Within DFT-r2SCAN, Sc₂FeRh₅B₂ in P4/mbm is found to have a compression modulus of 213 GPa.
Within DFT-r2SCAN, MgScGaO₄ in R3m is found to have a compression modulus of 174 GPa.
Within DFT-r2SCAN, Ti₆GaSb in Amm2 is found to have a compression modulus of 121 GPa.
Rb₂Pt(CN)₄ in Imma was studied in DFT-r2SCAN, where its compression modulus equals 19 GPa.
Hf₂Os₃Al in R3̄m was studied in DFT-r2SCAN, where its compression modulus equals 236 GPa.
Within DFT-r2SCAN, Ba₃IrN₃ in P6₃/m is found to have a compression modulus of 57 GPa.
SrMnSbF in P4/nmm was studied in r2SCAN+rVV10, where its compression modulus equals 52 GPa.
Cd₂SiS₄ in I4̄ was studied in DFT-r2SCAN, where its compression modulus equals 38 GPa.
Co₁₃Ni₁₆ in I4̄3m was studied in DFT-r2SCAN, where its compression modulus equals 214 GPa.
Within DFT-r2SCAN, Ba₄ZrN₄ in P1̄ is found to have a compression modulus of 57 GPa.
Ta₂V₃Mn in P6₃/mmc was studied in DFT-r2SCAN, where its compression modulus equals 228 GPa.
In2S3 in R-3m was studied in r2SCAN+rVV10, where its compression modulus equals 41 GPa. In the lab, In2S3 (I41/amd) shows a bulk modulus of 57 GPa (powder, 300 K, synchrotron X-ray diffraction in a diamond anvil cell).
ZrIr2Si2 in I4/mmm was studied in DFT-r2SCAN, where its compression modulus equals 227 GPa.
Within DFT-r2SCAN, Ni₂Pt₇ in P3̄1m is found to have a compression modulus of 247 GPa.
Within DFT-r2SCAN, Sr3Ru2O7 in I4/mmm is found to have a compression modulus of 156 GPa.
TlSc₄Se₃ in Cmmm was studied in DFT-r2SCAN, where its compression modulus equals 77 GPa.